Q: What does r²SCAN give for Rb$_2$HgZnF$_6$ (Fm$\bar{3}$m)?
A: The m$_e$* (DOS) is 0.47 mₑ, the N$_C$ (300 K) is 8e+18 cm⁻³, the m$_h$* is 1.1 mₑ, the m*$_{DOS}$,h is 7.2 mₑ, the effective DOS N$_v$ (T = 300 K) is 4.8e+20 cm⁻³ and the splitting of the top two valence bands is 0.00 eV.

Q: What does r²SCAN + spin-orbit coupling give for C$_7$H$_7$NO$_5$U (P$\bar{1}$)?
A: The valence-band spin splitting Δ$_v$ is 0.00 meV, the valence-band spin-splitting constant is 0.00 eV Å, the conduction-band spin splitting is 0.00 meV and the conduction-band spin-splitting constant α is 0.00 eV Å.

Task: estimate the r²SCAN result for AgGa$_2$Al$_9$ (P4/mmm) (remark: elastically unstable).
Answer: stiffness coefficient c$_{11}$ 113 GPa, stiffness coefficient c$_{12}$ 43.5 GPa, stiffness coefficient c$_{13}$ 68.1 GPa, stiffness coefficient c$_{33}$ 157 GPa, stiffness coefficient c$_{44}$ 24.8 GPa and stiffness coefficient c$_{66}$ -38.6 GPa

Task: estimate the r²SCAN result for PtVS$_2$ (P6$_3$/mmc).
Answer: per-atom electron population of the occupied Pt(5d) states 8.8, occupied Pt 5d band centre relative to E$_F$ -2.80 eV, per-atom electron population of the occupied V(3d) states 4.0, occupied V 3d band centre relative to E$_F$ -2.45 eV, per-atom electron population of the occupied S(3p) states 4.4 and occupied S 3p band centre relative to E$_F$ -4.59 eV

Q: What does r²SCAN give for the Mössbauer signal from 193Ir nuclei in Ir$_2$AuZn$_8$ (Cmmm)?
A: The Ir isomer shift relative to Ir metal is 0.11 mm/s.

Task: estimate the r²SCAN+U+rVV10 result for Sr$_2$PbMnBr$_8$ (P2/m).
Answer: energy above the ground-state hull 64 meV per atom, mass per unit volume 4.40 g cm⁻³ and formation energy with SOC -1.700 eV/atom

Task: estimate the r²SCAN result for Rb$_2$Ni$_3$Se$_4$ (Fddd).
Answer: per-atom electron population of the occupied Rb(4p) states 6.0, centroid of the occupied Rb 4p PDOS (E$_{VBM}$ = 0) -11.82 eV, per-atom electron population of the occupied Ni(3d) states 8.8, centroid of the occupied Ni 3d PDOS (E$_{VBM}$ = 0) -1.50 eV, per-atom electron population of the occupied Se(4p) states 4.7 and centroid of the occupied Se 4p PDOS (E$_{VBM}$ = 0) -3.52 eV

Q: What does r²SCAN+U+rVV10 give for CsCoCl$_3$ (P6$_3$/mmc)?
A: The stiffness coefficient c$_{11}$ is 38.4 GPa, the stiffness coefficient c$_{12}$ is 13.7 GPa, the stiffness coefficient c$_{13}$ is 8.5 GPa, the stiffness coefficient c$_{33}$ is 64.5 GPa and the stiffness coefficient c$_{44}$ is 7.9 GPa.

Q: What does r²SCAN give for VW$_2$Mo$_2$ (C2/m)?
A: The reflectance (λ = 450 nm) is 56 %, the reflectance (λ = 550 nm) is 56 %, the reflectance (λ = 633 nm) is 58 % and the reflectance (λ = 650 nm) is 59 %.

Task: estimate the r²SCAN result for Tl$_3$B$_3$Se$_{10}$ (P$\bar{1}$).
Answer: mean atomic volume 26.2 Å³/atom
As measured, it has a volume of 24.92 Å³/atom (diffraction).

Q: What does r²SCAN give for Y$_3$Au$_3$Ga$_8$ (C2/m)?
A: The energy width ΔE of the hyperbolic window is 0.00 eV and the ⟨ε$_2$^inter⟩ (800–2500 nm) is 47.

Q: What does r²SCAN+rVV10 give for Tl$_3$Sc$_2$VSe$_6$ (C2/m)?
A: The mean atomic volume is 24.8 Å³/atom.

Q: What does r²SCAN+rVV10 give for Pb$_3$EuI$_8$ (R$\bar{3}$m)?
A: The m$_h$* (ab plane) is 11 mₑ.

Q: What does r²SCAN give for BaIr$_4$Se$_8$ (C2/m)?
A: The m$_e$* (DOS) is 1.9 mₑ, the N$_C$ (300 K) is 6.4e+19 cm⁻³, the energy offset of the second conduction band from the first is 0.34 eV, the m$_h$* is 1.3 mₑ, the m*$_{DOS}$,h is 2.5 mₑ and the effective DOS N$_v$ (T = 300 K) is 1e+20 cm⁻³.

Q: What does r²SCAN+rVV10 give for Ac$_2$Br$_5$ (P2$_1$/m)?
A: The average Bader charge of Ac is 1.87 e and the average Bader charge of Br is -0.75 e.

Q: What does r²SCAN give for BaLaAgSi$_3$ (Fmmm)?
A: The volume-normalized absorption cross section of a small nanosphere in water (400–700 nm) is 12 μm²/μm³ and the volume-normalized absorption cross section of a small nanosphere in water (700–1350 nm) is 6.5 μm²/μm³.